{"formula": "Al₈C₃N₄", "sg": "R-3m, No. 166", "xc": "r²SCAN", "volume [Å³/atom]": 11.0, "measured": "volume 10.93 Å³/atom (diffraction)"}
{"formula": "La₄Ni₂O₉", "sg": "P4₂/nnm, No. 134", "xc": "r²SCAN", "volume [Å³/atom]": 12.7}